DFT results

* intermetallic Pd<sub>3</sub>Ga (Pm-3m, #221): WC theoretical energy band gap 0.00 eV
* ordered AlAs<sub>0.5</sub>Sb<sub>0.5</sub> (P-4m2, #115), (001)-plane biaxial strain: -2%: HSE06 theoretical energy band gap 1.40 eV
* B<sub>2</sub>NP (P3m1, #156): HSE06 theoretical energy band gap 1.01 eV
* La<sub>3</sub>Ge<sub>2</sub>N<sub>3</sub>O<sub>4</sub> (I-4m2, #119): LDA+U theoretical energy band gap 0.24 eV
* tungsten nitride WN<sub>2</sub> (P6<sub>3</sub>/mmc, #194), under uniaxial strain of +2.4% in the [0001] direction, other dimensions fixed: PBE0@PBE theoretical energy band gap 2.32 eV
* Al2TeSe (R3m): LDA theoretical energy band gap 0.90 eV
* intermetallic MnCoNi<sub>4</sub>Al<sub>4</sub> (P4mm, #99): LAK theoretical energy band gap 0.00 eV
* intermetallic ScNiBi (F-43m, #216), in the unit cell of ScNiSb: HSE06 theoretical energy band gap 0.30 eV
* Sn4C3Ge (P3m1), -1.5% biaxial strain in the (11-20) plane: PBEsol theoretical energy band gap 0.00 eV
* lead germanide PbGe (P6<sub>3</sub>mc, #186), pressurized to 4.5 GPa: PBEsol theoretical energy band gap 0.00 eV
* LiZnH2 (P4/mmm): LAK theoretical energy band gap 0.00 eV
* ordered Mg<sub>0.75</sub>Hg<sub>0.25</sub>S<sub>0.25</sub>Te<sub>0.75</sub> (Pmm2, #25), +0.5% [100] uniaxial strain: vdW-DF2 theoretical energy band gap 1.30 eV
* 8H-SiC (P6<sub>3</sub>mc, #186), relaxed from P63mc polymorph 1: HSE06@PBE theoretical energy band gap 2.71 eV; vs observed: band gap 2.86 eV (8H, indirect, exciton gap)
* ordered In<sub>0.5</sub>Al<sub>0.5</sub>P (P-4m2, #115), (001)-plane biaxial strain: -1.5%: GW (G0W0 from PBE) theoretical energy band gap 2.11 eV; vs observed: In0.5Al0.5P (alloy, F-43m): smallest direct gap 2.69 eV (film, 5 K)
* ordered Mg<sub>0.5</sub>Zn<sub>0.5</sub>O (R3m, #160), (0001)-plane biaxial strain: +1%: HSE06@PBE theoretical energy band gap 3.31 eV; vs observed: Mg0.5Zn0.5O (alloy, P63mc): band gap 4.5 eV (film)
* Li<sub>2</sub>Sb<sub>2</sub>O<sub>3</sub>Te<sub>3</sub> (R3, #146): PBE theoretical energy band gap 0.00 eV